DFT results

At the DFT-PBE level, LiBaAs [P-6m2] (+2.4% biaxial strain in the (0001) plane, other dimensions held) shows a computed band gap Eg of 0.55 eV.
According to DFT-PBE, WRu2 [Fd-3m, cubic] (in the TaRu2 lattice) has a computed band gap Eg of 0.00 eV.
At the DFT (LDA) level, Zr5C3Si2 [R-3m] shows a computed band gap Eg of 0.00 eV.
When Cd0.25Zn0.75Se (alloy, F-43m) is measured, the band gap is 2.46 eV (film, 15 K, photoluminescence). At the TASK level, ordered Cd0.25Zn0.75Se [P3m1, trigonal] shows a computed band gap Eg of 2.23 eV.
When TaGeSi (phase not stated) is measured, the band gap is 0 eV (metallic, no gap). According to DFT (LDA), TaGeSi [Cm, monoclinic] has a computed band gap Eg of 0.00 eV.
According to DFT-PBEsol, Ge2CO6 [C2, monoclinic] (+1.6% biaxial strain parallel to (001)) has a computed band gap Eg of 3.63 eV.
At the DFT-PBE level, ordered Hf0.5Zr0.5O2 [P-4m2, tetragonal] (at 3 gigapascals) shows a computed band gap Eg of 4.28 eV.
At the PBE0 level, Li6PBi [P-6m2] (+1.5% biaxial strain in the (0001) plane, other dimensions held) shows a computed band gap Eg of 1.42 eV.
According to DFT-PBEsol, HgSiNP [P3m1, trigonal] (-1.5% [11-20] uniaxial strain) has a computed band gap Eg of 0.00 eV.
At the DFT-r2SCAN level, ZnAl2O4 spinel [Fd-3m, cubic] shows a computed band gap Eg of 4.74 eV.
According to DFT-HSE06, CdBe3S2Se2 [P3m1] (at 8 GPa) has a computed band gap Eg of 1.79 eV.
At the WC level, InGa4AlSb6 [P3m1, trigonal] shows a computed band gap Eg of 0.00 eV.
According to DFT (LDA), WTiO4 [Cmmm, orthorhombic] (+1.5% [001] uniaxial strain) has a computed band gap Eg of 0.00 eV.
At the DFT-r2SCAN level, Ge3Si3N8 [P31c] (+3% biaxial strain in the (0001) plane) shows a computed band gap Eg of 3.36 eV.
According to GW (G₀W₀@PBE), Al2SeS [P-6m2] has a computed band gap Eg of 2.21 eV.
At the DFT-PBE level, Sc2InN3 [C2/m, monoclinic] shows a computed band gap Eg of 1.18 eV.
At the HSE06@PBE level, Ga2AlAs3 [Imm2] (-0.8% uniaxial strain along [010]) shows a computed band gap Eg of 1.60 eV.
According to DFT-r2SCAN, VCuBr2F [P2/m] has a computed band gap Eg of 1.08 eV.
According to DFT-r2SCAN, Co3O4 [Fd-3m, cubic] has a computed band gap Eg of 0.00 eV.
According to DFT (LDA), In2GaN3 [Cc] has a computed band gap Eg of 0.15 eV.
At the DFT-HSE06 level, ordered Ga0.125Al0.875As [P-4m2, tetragonal] ((001)-plane biaxial strain: +3%, cell clamped out of plane) (remark: doubtful: the step to a band edge, which was taken from another method's bands, may not hold here) shows a computed band gap Eg of 1.99 eV.
As measured, unstrained GaP (zincblende, F-43m) has a band gap of 2.27 eV (300 K). According to PW91, GaP (-2% [110] uniaxial strain) has a computed band gap Eg of 1.39 eV.
When SrTiO3 (perovskite) is measured, the band gap is 3.2 eV (n-type anode, band-gap light photon energy). At the GW (G₀W₀@PBE) level, SrTiO3 [P4mm, tetragonal] shows a computed band gap Eg of 3.38 eV.
At the DFT-HSE06 level, InGaAlP3 [P3m1, trigonal] shows a computed band gap Eg of 1.70 eV.
At the PBE+U level, MgZrO3 [P4mm] shows a computed band gap Eg of 2.27 eV.
Measurements on unstrained CaTiO3 (orthorhombic, Pnma) find a band gap of 3.6 eV. At the DFT-r2SCAN level, orthorhombic perovskite CaTiO3 (+2% biaxial strain parallel to (001)) shows a computed band gap Eg of 2.67 eV.
Measurements on GaPO4 (P3121) find a band gap of 7.1 eV. According to r2SCANh, α-GaPO4 [P3_121, trigonal] has a computed band gap Eg of 6.04 eV.
At the DFT-PBE level, Mg4CBr4 [I4/mmm, tetragonal] shows a computed band gap Eg of 0.90 eV.
At the AM05 level, ordered In0.6Al0.4Sb [I-4m2, tetragonal] shows a computed band gap Eg of 0.27 eV.
Measurements on TaP (I41md) find a band gap of 0 eV (metallic, no gap). According to DFT-r2SCAN, TaP [P-62m] has a computed band gap Eg of 0.00 eV.
According to HSE03, a 2D sheet of MoSnS4 (in the VSnS4 lattice) has a computed band gap Eg of 0.00 eV.
Experiment gives Mn0.5Cd0.5S (alloy) an optical gap of 2.24 eV (powder, direct-gap plot, (αhν)^2, diffuse reflectance Tauc plot). According to DFT-PBEsol, CdMnS2 [Cm, monoclinic] has a computed band gap Eg of 1.15 eV.